DFT results

* PtSnS (Pca21): PBEsol G_VRH 66.92 GPa, Young's modulus E in the Hill approximation 172.0 GPa, highest zone-center phonon frequency of the computed cell 328.7 cm^-1, Poisson's ratio (Voigt–Reuss–Hill average) 0.285, speed of sound (longitudinal, polycrystalline) 4.704 km/s, speed of sound (shear waves, polycrystal) 2.579 km/s
* ReRh2 (Immm): MACE-MPA-0 (machine-learned potential) G_VRH 169.6 GPa, Young's modulus E in the Hill approximation 431.9 GPa, Poisson's ratio (Voigt–Reuss–Hill average) 0.273, speed of sound (longitudinal, polycrystalline) 5.982 km/s, speed of sound (shear waves, polycrystal) 3.342 km/s, Debye temperature from elastic constants 456.5 K
* Cl₂HgO₂SnSr (Cm): MACE-MPA-0 (machine-learned potential) G_VRH 14.41 GPa, Young's modulus E in the Hill approximation 37.71 GPa, Poisson's ratio (Voigt–Reuss–Hill average) 0.308, speed of sound (longitudinal, polycrystalline) 3.105 km/s, speed of sound (shear waves, polycrystal) 1.635 km/s, Debye temperature from elastic constants 193.0 K
* Al₃CuIrMo₃ (P3m1): PET-OMAD-S (machine-learned potential) G_VRH 62.02 GPa, Young's modulus E in the Hill approximation 166.1 GPa, elastic modulus C11 265.7 GPa, elastic modulus C12 131.7 GPa, elastic modulus C13 110.5 GPa, elastic modulus C33 310.6 GPa
* Mg2CdZnS4 (R3m): PET-OMAD-S (machine-learned potential) G_VRH 43.25 GPa, Young's modulus E in the Hill approximation 109.5 GPa, elastic modulus C11 132.2 GPa, elastic modulus C12 51.50 GPa, elastic modulus C13 48.23 GPa, elastic modulus C33 142.0 GPa
* CuHg₂InTe₄ (I4̄2m): r2SCAN G_VRH 17.17 GPa, Young's modulus E in the Hill approximation 45.61 GPa, elastic modulus C11 57.72 GPa, elastic modulus C12 37.41 GPa, elastic modulus C13 37.30 GPa, elastic modulus C33 58.56 GPa
* Cd3Zn3S5Se (P3m1): PET-OMAD-S (machine-learned potential) G_VRH 22.75 GPa, Young's modulus E in the Hill approximation 61.03 GPa, elastic modulus C11 93.18 GPa, elastic modulus C12 50.15 GPa, elastic modulus C13 43.50 GPa, elastic modulus C33 118.0 GPa
* magnesite (CMgO₃), 5 GPa: r2SCAN G_VRH 81.82 GPa, Young's modulus E in the Hill approximation 206.3 GPa, elastic modulus C11 314.6 GPa, elastic modulus C12 95.39 GPa, elastic modulus C13 82.40 GPa; vs lab value: CMgO3 (R-3c) at ambient pressure: C13 = 59.6 GPa (Brillouin spectroscopy); CMgO3 (calcite type, R-3c) at ambient pressure: shear modulus = 67.93 GPa (298 K, Hill average of single-crystal stiffnesses, ultrasonic pulse); CMgO3 (magnesite, R-3c) at ambient pressure: Young's modulus = 169.7 GPa, C11 = 259 GPa, C12 = 75.6 GPa
* Cu₃S₄Sb (P4̄3m): PET-OMAD-S (machine-learned potential) G_VRH 21.16 GPa, Young's modulus E in the Hill approximation 58.12 GPa, elastic modulus C11 93.35 GPa, elastic modulus C12 68.17 GPa, elastic modulus C44 29.95 GPa, Poisson's ratio (Voigt–Reuss–Hill average) 0.373
* Cu2In4SbPSe4 (C222): PBEsol G_VRH 22.52 GPa, Young's modulus E in the Hill approximation 59.89 GPa, Poisson's ratio (Voigt–Reuss–Hill average) 0.330, speed of sound (longitudinal, polycrystalline) 3.969 km/s, speed of sound (shear waves, polycrystal) 1.999 km/s, Debye temperature from elastic constants 225.5 K
* Hg₃S₂Se (Pmn2₁): Stillinger-Weber (force field) G_VRH 22.22 GPa, Young's modulus E in the Hill approximation 59.58 GPa, Poisson's ratio (Voigt–Reuss–Hill average) 0.341, speed of sound (longitudinal, polycrystalline) 3.411 km/s, speed of sound (shear waves, polycrystal) 1.677 km/s, Debye temperature from elastic constants 189.0 K
* Al₃Pt₂Y (P6/mmm): MACE-MPA-0 (machine-learned potential) G_VRH 72.54 GPa, Young's modulus E in the Hill approximation 185.5 GPa, elastic modulus C11 225.1 GPa, elastic modulus C12 84.37 GPa, elastic modulus C13 90.78 GPa, elastic modulus C33 282.2 GPa
* F₂FeO₂Sr₂ (I4/mmm): HSE06 G_VRH 48.76 GPa, Young's modulus E in the Hill approximation 125.0 GPa, elastic modulus C11 177.2 GPa, elastic modulus C12 106.7 GPa, elastic modulus C13 43.86 GPa, elastic modulus C33 141.1 GPa
* CdCsI₆Y (P312): PBEsol G_VRH 3.38 GPa, Young's modulus E in the Hill approximation 9.14 GPa, elastic modulus C11 18.45 GPa, elastic modulus C12 9.01 GPa, elastic modulus C13 8.23 GPa
* ClFISc (R3m): rVV10 G_VRH 14.01 GPa, Young's modulus E in the Hill approximation 37.29 GPa, elastic modulus C11 94.14 GPa, elastic modulus C12 58.64 GPa, elastic modulus C13 11.96 GPa
* KLi2Bi (Pmmn): PET-OMAD-S+D3(BJ) (machine-learned potential) G_VRH 16.17 GPa, Young's modulus E in the Hill approximation 38.34 GPa, Poisson's ratio (Voigt–Reuss–Hill average) 0.185, speed of sound (longitudinal, polycrystalline) 3.138 km/s, speed of sound (shear waves, polycrystal) 1.950 km/s, Debye temperature from elastic constants 217.2 K
* Al₄CuIr₂ (R3̄m): PET-OMAD-S (machine-learned potential) G_VRH 51.93 GPa, Young's modulus E in the Hill approximation 140.3 GPa, elastic modulus C11 262.1 GPa, elastic modulus C12 126.3 GPa, elastic modulus C13 102.0 GPa, elastic modulus C33 236.0 GPa
* AsBi₂Ge₂Mg₂P (C2): PBEsol G_VRH 17.07 GPa, Young's modulus E in the Hill approximation 45.35 GPa, highest zone-center phonon frequency of the computed cell 343.3 cm^-1, mixing enthalpy with respect to C2 Mg₂Ge₂PAs₃ and C2 Mg₂Ge₂PBi₃ 27.95 meV atom⁻¹, Poisson's ratio (Voigt–Reuss–Hill average) 0.329, speed of sound (longitudinal, polycrystalline) 3.533 km/s
* CuFMgTe (P4/nmm): PET-MAD-S 1.6 (machine-learned potential) G_VRH 14.63 GPa, Young's modulus E in the Hill approximation 41.06 GPa, elastic modulus C11 126.3 GPa, elastic modulus C12 43.51 GPa, elastic modulus C13 41.86 GPa, elastic modulus C33 131.8 GPa
* Cu₂GaZr (Fm3̄m): PET-OMat-S (machine-learned potential) G_VRH 32.77 GPa, Young's modulus E in the Hill approximation 90.32 GPa, elastic modulus C11 151.6 GPa, elastic modulus C12 109.5 GPa, elastic modulus C44 44.11 GPa, Poisson's ratio (Voigt–Reuss–Hill average) 0.378
* La₃MgO (Pm3̄m): r2SCAN G_VRH 35.12 GPa, Young's modulus E in the Hill approximation 87.70 GPa, elastic modulus C11 102.9 GPa, elastic modulus C12 35.67 GPa, elastic modulus C44 36.16 GPa, Poisson's ratio (Voigt–Reuss–Hill average) 0.248
* GaAl2BN4 (I-42m): PET-OMAD-S (machine-learned potential) G_VRH 147.2 GPa, Young's modulus E in the Hill approximation 361.5 GPa, elastic modulus C11 350.6 GPa, elastic modulus C12 158.4 GPa, elastic modulus C13 158.1 GPa, elastic modulus C33 340.2 GPa
* H₂O₃PRbS (Cm): MACE-MPA-0 (machine-learned potential) G_VRH 11.35 GPa, Young's modulus E in the Hill approximation 29.19 GPa, Poisson's ratio (Voigt–Reuss–Hill average) 0.286, speed of sound (longitudinal, polycrystalline) 3.859 km/s, speed of sound (shear waves, polycrystal) 2.114 km/s, Debye temperature from elastic constants 277.2 K
* Al₃LaMg₄ (P4/mmm): PET-MAD-S 1.6 (machine-learned potential) G_VRH 26.53 GPa, Young's modulus E in the Hill approximation 67.60 GPa, elastic modulus C11 78.27 GPa, elastic modulus C12 34.38 GPa, elastic modulus C13 37.11 GPa, elastic modulus C33 75.20 GPa